DFT results

CdI2-type FeBr2 by LAK -> computed band gap 0.00 eV
Pb2SSe (P4/mmm) by DFT-LDA -> computed band gap 0.00 eV [experiment: PbS0.5Se0.5 (alloy, Fm-3m): band gap 0.33 eV (300 K)]